Ti3Mo5 [Im-3m] / SevenNet-l3i5 (machine-learned potential) / compression modulus: 211 GPa
tetragonal VPO5 [P4/nmm, no. 129], relaxed from P4/n / DFT (r2SCAN) / compression modulus: 69 GPa
Zr2SiGeO8 [I-4m2] / DFT-PBEsol / compression modulus: 212 GPa
rhombohedral KHfS2 [R-3m, no. 166] / DFT (r2SCAN) / compression modulus: 65 GPa
orthorhombic CaPb2Te2Se [Immm, no. 71] / PET-OMat-S (machine-learned potential) / compression modulus: 41 GPa
hexagonal NbCu2 [P6/mmm, no. 191] / DFT-PBEsol / compression modulus: 185 GPa
Sc3Fe2Co6Ni [R-3m] / PET-OMat-S (machine-learned potential) / compression modulus: 128 GPa
monoclinic NbAl6 [C2/m, no. 12] / DFT-PBEsol / compression modulus: 99 GPa
tetragonal Rh2CoGe [I4/mmm, no. 139] / DFT-PBEsol / compression modulus: 236 GPa
PuSe [Pm-3m] / DFT (r2SCAN) / compression modulus: 79 GPa; vs observed: PuSe (Fm-3m): bulk modulus 98 GPa (high-pressure experiment)
rhombohedral CaP2GeO6 [R-3, no. 148], in the CaB2GeO6 lattice / MACE-MPA-0 (machine-learned potential) / compression modulus: 188 GPa
LiHg2AlSe4 [I-4] / HSE12+SOC / compression modulus: 46 GPa
Li2MgCdBi2 [P-4m2] / MACE-MPA-0+D3(BJ) (machine-learned potential) / compression modulus: 34 GPa
monoclinic SrCa2PbTe4 [P2/m, no. 10] / DFT-PBEsol / compression modulus: 40 GPa
trigonal ordered Hg0.25Zn0.75Se0.75Te0.25 [P3m1, no. 156] / PET-OMat-S (machine-learned potential) / compression modulus: 47 GPa
tetragonal HfZr4Hg [P4/mmm, no. 123] / DFT (r2SCAN) / compression modulus: 98 GPa
Fe3Pt4Al [Pmmm] / PET-OMat-S (machine-learned potential) / compression modulus: 216 GPa
fluorite-type CoSi2 [Fm-3m] / DFT-PBEsol / compression modulus: 195 GPa; vs observed: CoSi2 (Fm-3m): bulk modulus 158 GPa (298 K, 660 Å film on Si(100), from fitted C11 and C12, Brillouin scattering)
orthorhombic PdIn [Cmcm, no. 63] / DFT-PBEsol / compression modulus: 107 GPa
hexagonal Mn2N [P63/mmc, no. 194] / PET-OMat-S (machine-learned potential) / compression modulus: 348 GPa
orthorhombic Cu2CdSnTe4 [Aem2, no. 39] / PET-OMAD-S (machine-learned potential) / compression modulus: 47 GPa
antiperovskite Sr3SnO [Pm-3m] / AM05 / compression modulus: 47 GPa
tetragonal TaWNb2Si4Sb4 [I4mm, no. 107] / DFT-PBEsol / compression modulus: 152 GPa
trigonal Al3Ga3Sb4As2 [P3m1, no. 156] / PET-OMat-S (machine-learned potential) / compression modulus: 51 GPa
trigonal BeHg5S4Te2 [P3m1, no. 156] / PET-MAD-S 1.6 (machine-learned potential) / compression modulus: 51 GPa
L11 PtCu / EAM (force field) / compression modulus: 190 GPa
orthorhombic Cs2GeClBr3 [Immm, no. 71] / DFT-PBEsol / compression modulus: 19 GPa
orthorhombic Hf2CrMoN2 [Amm2, no. 38] / DFT-PBEsol / compression modulus: 224 GPa
orthorhombic CaMg5Ga2 [Immm, no. 71] / PET-OMAD-S (machine-learned potential) / compression modulus: 39 GPa
tetragonal V2MnAl [P42/mmc, no. 131] / PET-OMat-S (machine-learned potential) / compression modulus: 160 GPa
tetragonal B2PN [I-42d, no. 122] / DFT-PBEsol / compression modulus: 243 GPa
orthorhombic LaNi4Ge [Cmmm, no. 65] / MACE-MPA-0 (machine-learned potential) / compression modulus: 132 GPa